Calculated properties

With SCAN, we obtain for rhombohedral tetraaluminium tricarbide (+3% biaxial strain parallel to (0001)) an E_strain of 26.38 meV atom⁻¹ and a mean in-plane normal stress in the tension-positive convention of 11.85 GPa.
With PET-OMat-S (machine-learned potential), we obtain for ordered InP0.2As0.8 in Cm, monoclinic (-1.5% biaxial strain parallel to (001)) a volume per atom of 28.5 Å3/atom.
Calculations on Ta4WN5 in P-6m2 (+2% uniaxial strain along [0001]) with DFT-PBEsol yield a density of states N(E) averaged over approximately EF ± 0.2 eV of 0.246 states/eV per atom, an E_strain of 8.608 meV atom⁻¹ and a uniaxial tensile stress (negative in compression) of 12.98 GPa.
With WC, we obtain for In6GaSbAs6 in R3m a volume per atom of 28.8 Å3/atom.
With LAK, we obtain for PbGeSSe in Pmc2_1, orthorhombic (-1.5% biaxial strain parallel to (010), zero out-of-plane strain) (remark: doubtful: it relaxed to a cell whose proportions differ from the given one's by over 8%) a hole effective mass mh* harmonically averaged over directions of 1.072 m0, an E_strain of 2.783 meV atom⁻¹ and a mean in-plane normal stress in the tension-positive convention of -1.080 GPa.
With MACE-MPA-0 (machine-learned potential), we obtain for NaAg4Bi2 in R-3m, rhombohedral a volume per atom of 24.0 Å3/atom.
With revTPSS, we obtain for VPb2 in P6_222, hexagonal a density of states N(E) averaged over approximately EF ± 0.2 eV of 0.684 states/eV per atom, a spin polarization near EF of 4.37 % and a largest local spin magnetic moment μ_spin of 1.464 Bohr magnetons.
With DFT-r2SCAN, we obtain for Pb2TiNbSe6 in P-3m1, trigonal (remark: doubtful: it includes the strain energy of another functional's geometry) a ΔEf of -0.72 eV atom⁻¹.
With DFT-PBEsol, we obtain for BNO4 in I-4, tetragonal a volume per atom of 8.1 Å3/atom.
Calculations on rock-salt YAs in Fm-3m with DFT-PBEsol yield a compression modulus of 83 GPa.
Calculations on ordered HgS0.5Se0.5 in P3m1, trigonal (+3% biaxial strain parallel to (0001)) with DFT-PBEsol yield an E_strain of 13.03 meV atom⁻¹ and a mean in-plane normal stress in the tension-positive convention of 2.540 GPa.
Measurements on HfO2 (P21/c) find a formation enthalpy of -1145 kJ/mol (298 K, Barin thermochemical tables). Calculations on baddeleyite-type hafnium(IV) oxide with DFT (LDA) yield a ΔEf of -4.03 eV atom⁻¹.